{"compound": "Mn3N2", "space_group": "P4/mmm", "method": "HSE06", "largest local magnetic moment (spin contribution) [μB]": 3.836, "experiment": "Mn3N2 (I4/mmm): ordered moment = 3.4 μB (for Mn, 11 K, neutron powder diffraction)"}